Simulation summary

With SCAN0, we obtain for AlAsSe3 (space group C2/m) a calculated energy gap of 2.26 eV.
Calculations on ordered MgTe0.25Se0.75 (space group Pm-3m) (biaxial ε∥ = +2%, (111) plane) with HISS yield a calculated direct gap Eg,dir of 2.184 eV, an E(ε) − E(0) of 7.105 meV/atom and an average in-plane stress (tensile positive) of 2.527 GPa.
Calculations on AuInS2 (space group P-4m2) with DFT (r2SCAN) yield an average volume per atom of 24.2 A^3/atom.
Calculations on ScInAl2N4 (space group P-4m2) (under 10 GPa) with DFT (PBEsol) (remark: without LO-TO splitting) yield a maximum zone-center phonon frequency (no LO-TO splitting) of 776 cm-1.
Calculations on cadmium orthogermanate (Cd2GeO4) (space group I-42m) with r²SCAN+D3(BJ)-ATM yield a CBM effective mass of 0.28 m_e. Experiment gives Cd2GeO4 (amorphous) an electron mass of 0.33 m_e.
Calculations on GeSnS2Se2 (space group Cm) with HISS yield a calculated energy gap of 1.30 eV.
With r²SCAN+D4, we obtain for AcCuOTe (space group P4/nmm) (+2% biaxial strain in the (001) plane) (remark: without LO-TO splitting) a maximum zone-center phonon frequency (no LO-TO splitting) of 391 cm-1.
Calculations on Mg3Ni2Cu (space group Cmmm) with EAM (force field) (remark: without LO-TO splitting) yield a maximum zone-center phonon frequency (no LO-TO splitting) of 310 cm-1.
With PET-OMat-S (machine-learned potential), we obtain for niobium diarsenide (NbAs2) (space group C2/m) (biaxial ε∥ = -1.5%, (100) plane) an average volume per atom of 18.2 A^3/atom. In the lab, unstrained NbAs2 (C2/m) shows a volume of 18.01 Å³/atom (295 K, diffraction).
With DFT (r2SCAN), we obtain for c-titanium disulfide (biaxial ε∥ = -2.25%, (110) plane) (remark: without LO-TO splitting) a maximum zone-center phonon frequency (no LO-TO splitting) of 395 cm-1.
Calculations on Cs2PbCl3I (space group I4mm) with DFT (r2SCAN) yield a lowest zone-center optical phonon frequency (negative if imaginary) of 10.83 cm-1, an average electronic part of the relative permittivity of 3.129 and a directionally averaged long-wavelength refractive index of 1.769.
With DFT (PBEsol), we obtain for Li2Ba2ZrS5 (space group C2/m) (biaxial ε∥ = -0.5%, (001) plane) an average volume per atom of 22.4 A^3/atom.
With hybrid DFT (HSE06), we obtain for Al2Sn2Se3S (space group Fmm2) an average volume per atom of 25.9 A^3/atom.
With LAK, we obtain for BaSrY4O8 (space group F-43m) an E_f of -3.64 eV atom⁻¹.
Calculations on TiNbSnC (space group P-6m2) with DFT (r2SCAN) yield an E_f of -0.68 eV atom⁻¹.
Calculations on KZn2Cd2As3 (space group R-3m) with hybrid DFT (HSE06) (remark: doubtful: it includes the strain energy of another functional's geometry) yield an E_f of -0.31 eV atom⁻¹.
With PBEsol+DMFT, we obtain for WMoS3Se (space group R3m) a highest long-lived on-site d-electron moment in the paramagnetic (PM) phase of 0.000 Bohr magnetons and a largest instantaneous d-electron local moment of 1.739 Bohr magnetons.
With DFT (PBEsol), we obtain for cesium lead iodide (CsPbI3) (space group I4/mcm) an E_f of -1.19 eV atom⁻¹. As measured, CsPbI3 (Pnma) has a formation enthalpy of -538.9 kJ/mol (solution calorimetry in DMSO).
Calculations on Y3Ru2Cd (space group P4/mmm) with DFT (r2SCAN) (remark: doubtful) yield a phonon contribution to the basal-plane electrical resistivity at 300 K of 15.12 micro-ohm cm and an EPC constant λ of 0.416.
Calculations on TiZrSnS2Se4 (space group Cm) with PET-OMat-S (machine-learned potential) (remark: doubtful: it includes the strain energy of another functional's geometry) yield an E_f of -0.93 eV atom⁻¹.
With DFT (PBEsol), we obtain for RuAl2 (space group Fddd) (biaxial ε∥ = -2%, (001) plane) an average volume per atom of 13.4 A^3/atom.
With B3PW91, we obtain for K2Ag2ThS4 (space group C2/m) (uniaxial strain ∥ [100]: -1.6%) a calculated energy gap of 2.88 eV.
Calculations on Ba2P (space group Fm-3m) with DFT-LDA yield a C44 of 4.79 GPa, a Poisson's ratio νH in the Hill approximation of 0.383, a longitudinal wave velocity of the polycrystalline aggregate of 3.118 km s⁻¹, a vt (polycrystal) of 1.357 km s⁻¹ and a Debye temperature from elastic wave velocities of 139.5 K.
Calculations on Fe6ZnSi (space group P4/mmm) with DFT (PBEsol) yield an E_f of -0.15 eV atom⁻¹.